First-principles data

1. MgSb2 [Immm, #71]: PET-MAD-S 1.6 (machine-learned potential) heat of formation -0.1 eV atom⁻¹
2. Ir2CoAl3 [P4/mmm]: GGA-PBEsol stiffness matrix element C13 151.9 GPa, stiffness matrix element C33 384.0 GPa, stiffness matrix element C44 141.4 GPa, largest local spin magnetic moment μ_spin 0.345 Bohr magnetons, Poisson's ratio νH in the Hill approximation 0.260, longitudinal wave speed cL in a polycrystal 5.925 km/s
3. Cs2SrMg2S4 [C2/m, #12], biaxial ε∥ = +0.8%, (001) plane: PBEsol+D3(BJ) energy difference ΔE with respect to the unstrained lattice 0.851 meV/atom, ⟨σ∥⟩ (tension positive) 0.557 GPa
4. rhombohedral KNbO3 [R3m]: r2SCAN+D3(BJ)-ATM computed band gap Eg 2.7 eV
5. Cs2SN2 [R-3m, #166]: HSE computed band gap Eg 2.2 eV
6. LuCu4In [F-43m, #216], biaxial ε∥ = +3.6%, (001) plane: OFR2 volume per atom 15 Å³/atom
7. Cu5AgSi [P4/mmm]: MS-PBEl volume per atom 13 Å³/atom
8. LuGeTe [P4/nmm, #129]: GGA-PBEsol volume per atom 23 Å³/atom
9. SrSi2 [P63/mmc, #194]: RPA@r2SCAN heat of formation -0.3 eV atom⁻¹ [observed: SrSi2 (I41/amd): formation enthalpy = -120.9 kJ/mol (298 K, Knudsen effusion mass spectrometry and weight loss)]
10. Lu2Se3 [P21/m, #11]: r²SCAN volume per atom 25 Å³/atom
11. CaSnS2 [P4/nmm, #129]: GGA-PBEsol volume per atom 23 Å³/atom
12. ZrTi3Si4 [Cm]: HSE computed band gap Eg 0.0 eV